formula	space group	case	functional	remark	result	experiment
IrPtSi2	Pmc21	periodic 1/1 multilayer	GGA-PBEsol	-	calculated electronic band gap 0.00 eV	-
Ag2AsPSe2	Pmn21	2 + 2 superlattice	r²SCAN	-	E_form -0.08 eV per atom	-
Co2V2Se3S3	Pm	1 + 1 superlattice	LAK	doubtful: it includes the strain energy of another functional's geometry	E_form -0.59 eV per atom	-
MnCoSi	P63/mmc	-	DFT-LDA	-	DOS near EF (about ±0.4 eV) 0.855 states/eV per atom; electron spin polarization in an energy window around EF -19.66 %; largest local spin magnetic moment μ_spin 1.909 Bohr magnetons; MAE (positive for easy axis) -0.024 meV per atom; MAE density (easy axis if positive) -0.371 MJ/m³; orbital moment m_orb of the most strongly magnetic element 0.015 Bohr magnetons	MnCoSi (Pnma): ordered moment 2.2 μB (powder, for Mn, neutron diffraction)
Zr2CoNiGe2	P21/c	periodic 2/2 multilayer	GGA-PBEsol	-	incompressibility 171 GPa	-
PdAuSn8	C222	periodic 1/1 multilayer	AM05	-	calculated electronic band gap 0.00 eV	-
YGaGe	P2/c	periodic 2/2 multilayer	GGA-PBEsol	-	E_form -0.63 eV per atom	-
TaNbS	P4mm	1 + 1 superlattice	HSE06+D3(BJ)	-	DOS near EF (about ±0.4 eV) 0.386 states/eV per atom	-
Zr2Ti2Ag	Cmmm	1 + 1 superlattice	HSEsol	-	DOS near EF (about ±0.4 eV) 0.778 states/eV per atom	-
Cs3RbK2As2	P3m1	-	HSE	-	D_calc 3.351 g/cm^3; average nearest-neighbor distance ⟨dNN⟩ 3.610 Å; lattice parameter a 5.961 Å; unit cell dimension c 11.47 Å; mean interatomic distance between arsenic and its 11 nearest neighbouring atoms 3.780 Å	-
Co	Fm-3m	-	PBEsol+SOC	-	DOS near EF (about ±0.4 eV) 1.140 states/eV per atom; largest local spin magnetic moment μ_spin 1.624 Bohr magnetons; max. abs. orbital moment on a single atom 0.068 Bohr magnetons	Co (cubic close-packed (fcc), nanocrystalline, Fm-3m): ordered moment 1.8 μB (film, 21.6 nm, for Co, 300 K, SQUID magnetometry)
U2BiSbTe2	P-4m2	periodic 1/1 multilayer	HSE	-	magnetization M 0.96 Bohr magnetons per atom	-